compound & space group & system & method & remark & result & experiment \\
\hline
trigonal SrLuPt2Ga2 & P-3m1, #164 & - & SOGGA & - & density of states within about 0.2 eV of the Fermi level 0.524 states/eV per atom & - \\
V2CuS4 & Imm2 & at 20 GPa & HSEsol & - & density of states within about 0.2 eV of the Fermi level 0.432 states/eV per atom & - \\
trigonal PbSiC & P-3m1, #164 & - & hybrid DFT (HSE06) & - & density of states within about 0.2 eV of the Fermi level 0.368 states/eV per atom & - \\
rhombohedral LaPt2Sn & R-3m, #166 & - & DFT-PBEsol & - & density of states within about 0.2 eV of the Fermi level 0.513 states/eV per atom; shear modulus (Hill average) 32.28 GPa; Young's modulus (Hill average) 87.66 GPa; elastic constant C11 181.6 GPa; elastic constant C12 101.1 GPa; elastic constant C13 76.52 GPa & - \\
hexagonal TaNi2 & P6/mmm, #191 & on the lattice of MoNi2 & hybrid DFT (HSE06) & - & density of states within about 0.2 eV of the Fermi level 0.709 states/eV per atom; spin polarisation near the Fermi level -16.81 %; largest spin moment on one atom 0.300 μB & - \\
tetragonal Mo2IrRh & P4/mmm, #123 & +2.4% biaxial strain in the (001) plane & DFT-PBEsol & - & density of states within about 0.2 eV of the Fermi level 0.526 states/eV per atom; mean Fermi velocity 6.744 10⁵ m/s; energy relative to the unstrained cell 26.83 meV/atom; mean in-plane stress, positive in tension 12.40 GPa & - \\
tetragonal Pd5Ge2Si3 & P4/mmm, #123 & - & DFT (LDA) & - & density of states within about 0.2 eV of the Fermi level 0.425 states/eV per atom & - \\
BaCaZnAu2 & I-4m2 & - & DFT-PBEsol & - & density of states within about 0.2 eV of the Fermi level 0.603 states/eV per atom; shear modulus (Hill average) 12.22 GPa; Young's modulus (Hill average) 33.87 GPa; elastic constant C11 60.71 GPa; elastic constant C12 47.42 GPa; elastic constant C13 38.34 GPa & - \\
Zr3CuAl3Ge2 & P-62m & - & OFR2 & doubtful: the average over energy may be far from the value at the Fermi level itself, and can even change the other way & density of states within about 0.2 eV of the Fermi level 0.306 states/eV per atom & - \\
rhombohedral Y2TeSe & R3m, #160 & -0.75% uniaxial strain along [11-20] & DFT (LDA) & - & density of states within about 0.2 eV of the Fermi level 0.208 states/eV per atom & - \\
Ni2In-type MnCoGe & - & +2.4% biaxial strain in the (10-10) plane, other dimensions held & hybrid DFT (HSE06) & - & density of states within about 0.2 eV of the Fermi level 0.386 states/eV per atom; spin polarisation near the Fermi level -24.86 %; largest spin moment on one atom 4.042 μB; energy relative to the unstrained cell 11.27 meV/atom; mean in-plane stress, positive in tension 5.413 GPa & MnCoGe (hexagonal Ni2In-type, P63/mmc): ordered moment 2.4 μB (for Mn, NMR) \\
rhombohedral Nb6C3N & R3, #146 & - & optB88-vdW & - & density of states within about 0.2 eV of the Fermi level 0.545 states/eV per atom & - \\
TiNb2Si2C5 & R3m & - & DFT (LDA) & - & density of states within about 0.2 eV of the Fermi level 0.414 states/eV per atom & - \\
TaSi2C3 & P3m1 & +2% uniaxial strain along [0001] & SCAN & - & density of states within about 0.2 eV of the Fermi level 0.372 states/eV per atom & - \\
monoclinic ZrTaWMo & Pm, #6 & - & r2SCAN+rVV10 & - & density of states within about 0.2 eV of the Fermi level 0.965 states/eV per atom; mean Fermi velocity 4.414 10⁵ m/s & - \\
TbY2Si6 & R-3m & - & DFT-PBEsol & not the ground state & density of states within about 0.2 eV of the Fermi level 1.098 states/eV per atom; spin polarisation near the Fermi level -46.85 %; largest spin moment on one atom 5.798 μB & - \\
hexagonal Pd3Ir3GeSi2 & P-6, #174 & on the lattice of Pd3Ni3GeSi2 & DFT (LDA) & - & density of states within about 0.2 eV of the Fermi level 0.600 states/eV per atom & - \\
trigonal Pt3Au2 & P-3m1, #164 & +3% biaxial strain in the (11-20) plane & r2SCAN+rVV10 & - & density of states within about 0.2 eV of the Fermi level 0.853 states/eV per atom & - \\
Ti2RuMoN4 & P-6m2 & - & DFT (r2SCAN) & - & density of states within about 0.2 eV of the Fermi level 0.545 states/eV per atom & - \\
PdAgNiSn2 & P3m1 & - & DFT-PBEsol & - & density of states within about 0.2 eV of the Fermi level 0.343 states/eV per atom; shear modulus (Hill average) 35.30 GPa; Young's modulus (Hill average) 96.37 GPa; elastic constant C11 165.4 GPa; elastic constant C12 109.9 GPa; elastic constant C13 82.66 GPa & - \\
hexagonal LaRh2Zn3 & P6/mmm, #191 & - & PBEsol+SOC & - & density of states within about 0.2 eV of the Fermi level 0.499 states/eV per atom & - \\
Ti4PN2S & P-6m2 & - & hybrid DFT (HSE06) & - & density of states within about 0.2 eV of the Fermi level 0.293 states/eV per atom & - \\
orthorhombic VRuPtAu & Pmmm, #47 & - & DFT-PBEsol & - & density of states within about 0.2 eV of the Fermi level 0.992 states/eV per atom; mean Fermi velocity 2.726 10⁵ m/s; spin polarisation near the Fermi level 48.01 %; shear modulus (Hill average) 120.8 GPa; Young's modulus (Hill average) 313.1 GPa; largest spin moment on one atom 0.849 μB & - \\
orthorhombic Ta2NbAsP2 & Amm2, #38 & -3% uniaxial strain along [001], other dimensions held & LAK & - & density of states within about 0.2 eV of the Fermi level 0.139 states/eV per atom & - \\
tetragonal YZrPt & P4/nmm, #129 & - & DFT (r2SCAN) & - & density of states within about 0.2 eV of the Fermi level 0.894 states/eV per atom; Drude plasma energy (mean over directions) 3.518 eV; Drude plasma energy (in the basal plane) 3.710 eV; Drude plasma energy (along c) 3.098 eV; resistivity times mean free path, ρλ (mean over directions) 14.48 10⁻¹⁶ Ω m²; resistivity times mean free path, ρλ (in the basal plane) 13.60 10⁻¹⁶ Ω m² & - \\
Pd3Au & Pmm2 & - & hybrid DFT (HSE06) & - & density of states within about 0.2 eV of the Fermi level 0.958 states/eV per atom & - \\
tetragonal LaNiPdAs2 & I-4m2, #119 & +1.5% biaxial strain in the (110) plane & rMS-RPBEl & - & density of states within about 0.2 eV of the Fermi level 0.421 states/eV per atom; energy relative to the unstrained cell 3.507 meV/atom; mean in-plane stress, positive in tension 1.990 GPa & - \\
tetragonal BaIn2Ga2 & I4/mmm, #139 & at 4 GPa & AM05 & - & density of states within about 0.2 eV of the Fermi level 0.210 states/eV per atom & - \\
SnB & R3m & - & DFT (r2SCAN) & - & density of states within about 0.2 eV of the Fermi level 0.246 states/eV per atom; mean Fermi velocity 10.97 10⁵ m/s; Drude plasma energy (mean over directions) 7.290 eV; Drude plasma energy (in the basal plane) 8.316 eV; Drude plasma energy (along c) 4.596 eV; resistivity times mean free path, ρλ (mean over directions) 11.71 10⁻¹⁶ Ω m² & - \\
TiTaAu & P4/nmm & - & HISS+SOC & - & density of states within about 0.2 eV of the Fermi level 0.599 states/eV per atom & - \\
tetragonal MoZnSb & I4mm, #107 & - & DFT-PBEsol & - & density of states within about 0.2 eV of the Fermi level 0.823 states/eV per atom; mean Fermi velocity 2.581 10⁵ m/s; shear modulus (Hill average) 86.21 GPa; Young's modulus (Hill average) 216.8 GPa; elastic constant C11 211.1 GPa; elastic constant C12 137.1 GPa & - \\
CoNiAl2 & Cm & - & TPSS & - & density of states within about 0.2 eV of the Fermi level 0.535 states/eV per atom; mean Fermi velocity 3.341 10⁵ m/s & - \\